Computed values

As measured, YMg (Pm-3m) has a volume of 27.65 Å³/atom (diffraction). According to DFT-PBE, B2 YMg (Pm-3m) has a volume of 27 Å³/atom.
According to PET-OMAD-S (machine-learned potential), CuAu-ordered Ga2PAs (under biaxial strain of +1% in the (100) plane) has a volume of 22 Å³/atom.
According to DFT-PBE, NiFe (R-3m) (under biaxial strain of +0.8% in the (0001) plane) has a strain normal to the (0001) plane of -0.419 %.
According to GFN1-xTB (tight binding), Sn2Si3Ge5 (I-4m2) (-1.6% [110] uniaxial strain) has an energy relative to the unstrained cell of 1.280 meV/atom and a uniaxial stress, positive in tension of -1.017 GPa.
At the DFT-PBE level, Sc2InAlGaN5 (Cm) shows a volume of 11 Å³/atom.
According to PBE+D3(BJ), PtSSe (P3m1) (+2% axial strain along [1-100] at fixed cross-section) has a density of states within about 0.4 eV of the Fermi level of 0.213 states/eV per atom, an energy relative to the unstrained cell of 4.507 meV/atom and a uniaxial stress, positive in tension of 3.963 GPa.
At the MACE-MPA-0+D3(BJ) (machine-learned potential) level, antiperovskite Ti3AlN (+3% [110] uniaxial strain) shows an energy relative to the unstrained cell of 8.937 meV/atom and a uniaxial stress, positive in tension of 6.870 GPa.
According to SevenNet-l3i5+D3(BJ) (machine-learned potential), Ca2BrI3 (P3m1) has a shear modulus (Hill average) of 6.43 GPa, a Young's modulus (Hill average) of 16.71 GPa, an elastic constant C11 of 28.96 GPa, an elastic constant C12 of 10.85 GPa, an elastic constant C13 of 7.91 GPa and an elastic constant C33 of 17.71 GPa.
According to PET-OMat-S (machine-learned potential), disodium oxide (Pn-3m) (same cell size and shape as Ag2O) has a shear modulus (Hill average) of 13.95 GPa, a Young's modulus (Hill average) of 38.64 GPa, an elastic constant C11 of 62.06 GPa, an elastic constant C12 of 53.07 GPa, an elastic constant C44 of 28.37 GPa and a Poisson's ratio (Hill average) of 0.385.
At the PET-OMAD-S (machine-learned potential) level, In6P2As3Sb (P3m1) (remark: without LO-TO splitting) shows a top optical phonon of 194 cm-1.
According to DFT-r2SCAN, Co4Al3Fe (P4/mmm) (+3% biaxial strain in the (100) plane) (remark: doubtful) has a density of states within about 0.2 eV of the Fermi level of 0.408 states/eV per atom and a spin polarisation near the Fermi level of 4.01 %.
According to revPBE, titanium orthosilicate (Cmmm) has a volume of 10 Å³/atom.
According to DFT-r2SCAN, GeSiO3 (Pm-3m) has an energy of formation of -1.8 eV/atom.
At the DFT-PBE level, Au2Si (P6_3/mmc) shows a density of states within about 0.2 eV of the Fermi level of 0.283 states/eV per atom.
At the PW91 level, Zr2Ti3N5 (R-3m) (under biaxial strain of +0.5% in the (0001) plane) shows a density of states within about 0.2 eV of the Fermi level of 0.412 states/eV per atom.
According to DFT-PBE, In4BAlAs5P (Cm) has a density of 4.984 g/cm³, a mean distance to the nearest neighbour of 2.428 Å, a lattice constant a of 18.26 Å, a lattice constant b of 4.110 Å, a lattice constant c of 8.228 Å and a β of the conventional cell of 103.0 °.
At the optB86b-vdW level, silicon dicarbide (P-3m1) (under biaxial strain of -0.5% in the (0001) plane) shows a computed band gap of 0.2 eV.
As measured, unstrained Si3N4 (P63/m) has a volume of 10.39 Å³/atom (150 K, diffraction). According to non-SCC DFTB (tight binding), gamma-silicon nitride (under biaxial strain of +0.75% in the (001) plane) has a volume of 9 Å³/atom.
At the r2SCAN+D3(BJ) level, InSbNP (P3m1) ((0001) biaxial strain, ε_∥ = +2%, ε_⊥ = 0) shows a computed band gap of 0.3 eV.
At the SevenNet-l3i5 (machine-learned potential) level, N2OBr (R-3m) (remark: doubtful: it includes the strain energy of another functional's geometry) shows an energy of formation of 1.9 eV/atom.
According to DFT-PBEsol, MgZnW2O8 (P2) (-1.2% [001] uniaxial strain) has a mean electron mass of 1.58 m_e.
At the DFT-PBE level, NiTi2 (Fm-3m) shows a density of states within about 0.2 eV of the Fermi level of 1.863 states/eV per atom and a mean Fermi velocity of 1.959 10⁵ m/s.
At the DFT (LDA) level, InGa7Sb8 (P3m1) shows an energy of formation of -0.1 eV/atom.
Measurements on CdS (phase not stated) find a hole mass of 0.8 m_e (weighted average). According to RPBE+D3, zinc-blende CdS (F-43m) has a hole mass (harmonic mean over directions) of 0.325 m_e.